r2SCAN gives NbTaBi2O8 (C2) an average nearest-neighbor distance around Nb (CN = 4) of 1.913 Å and an average nearest-neighbor distance around Ta (CN = 4) of 1.922 Å.
r2SCAN+D3(BJ)-ATM gives GaKO2 (P6_3/mmc) a conduction-band effective mass of 0.34 m_0.
HSE06 predicts that Sn4NiAu (P4/mmm) has an average DOS within approximately ±0.4 eV of the Fermi level of 0.368 states/eV per atom and a highest zone-center phonon frequency of the computed cell of 164.4 1/cm.
Experimentally, unstrained Mn2CoGa (F-43m) has a band gap of 0 eV (metallic, no gap). LDA gives Mn2CoGa (F-43m) (+1.2% biaxial strain in the (001) plane) (remark: doubtful) a theoretical band-gap energy of 0.00 eV.